First-principles data

crystal; symmetry; case; experiment; functional; remark; computed energy band gap [eV]
L10 PtFe; P4/mmm; at 6 GPa; -; PBEsol; -; 0.00
ordered AlSe₀.₅S₀.₅; No. 160; -; -; PBE+D3(BJ); -; 1.27
In3NPAs; Cm; +1.6% uniaxial strain along [001]; -; TPSS; -; 0.00
YScIn₂N₄; No. 8; sheared by +3% between the [001] and [010] axes; -; r2SCAN; -; 1.59
8H-zinc sulfide; No. 186; -; band gap 3.83 eV (8H); HSE06@PBE; -; 3.42
SrSnO₃ (strontium stannate); No. 74; under biaxial strain of -4.5% in the (001) plane; unstrained SrSnO3 (perovskite, Pnma): optical gap 4.06 eV; PBEsol; -; 2.14
Hf₃NbO₈; No. 121; under uniaxial strain of -1.5% in the [001] direction, other dimensions fixed; -; PBE; -; 0.00
cubic aluminum phosphide; -; 6 GPa; AlP (F-43m) at ambient pressure: band gap 2.45 eV (300 K); GW (G0W0@PBE); -; 2.20
TiGeSiO₆; No. 3; -; -; HSE06; -; 6.00
monoclinic sodium hydroxide; -; -; -; HSE06@PBE; -; 4.58
MgZr₄O₈; No. 166; -; -; r2SCAN; -; 0.00
PtPdAu6; P4/mmm; -2.4% biaxial strain in the (001) plane; -; PBE; -; 0.00
GaAlAsSb; No. 156; under biaxial strain of +1% in the (0001) plane; -; optB88-vdW; doubtful: the gap is so narrow that the bands may be crossed or inverted; 0.08
In2O; Pn-3m; -; -; HSE06+D3(BJ); -; 0.00
CsI (cesium iodide); No. 194; 1 GPa; CsI (Pm-3m) at ambient pressure: band gap 6.2 eV; GW (G0W0@PBE); -; 6.11
zinc-blende GaP; F-43m; -1% biaxial strain in the (001) plane; GaP (F-43m): band gap 2.3 eV (p-type); GW (G0W0@PBE); -; 2.11
ordered InP₀.₅Sb₀.₅; No. 8; (001)-plane biaxial strain: -1.5%, cell clamped out of plane; -; LDA; -; 0.00
MgCdSn₂O₆; No. 146; -; -; PBEsol+D3(BJ); -; 1.64
ordered WGe₀.₆Si₁.₄; No. 42; -; -; SCAN; -; 0.00
YTaSe2Te2; P-6m2; on the lattice of YVSe2Te2; -; LDA; -; 0.00
ZrTi₃NbN₅; No. 107; under biaxial strain of +2.4% in the (001) plane; -; PBEsol; -; 0.00
NiSb₂Te₄; -; 2D sheet, isotropic in-plane strain of +2%; -; PBE; -; 0.00
Ba₂CuTe₃; No. 174; -; -; LAK; -; 0.00
cubic perovskite magnesium metastannate; -; -; MgSnO3 (phase not stated): optical gap 3.38 eV (film, direct allowed, spray-deposited from 1:1 Mg:Sn solution, annealed at 500 C, Tauc plot); GW (G0W0@PBE); -; 2.24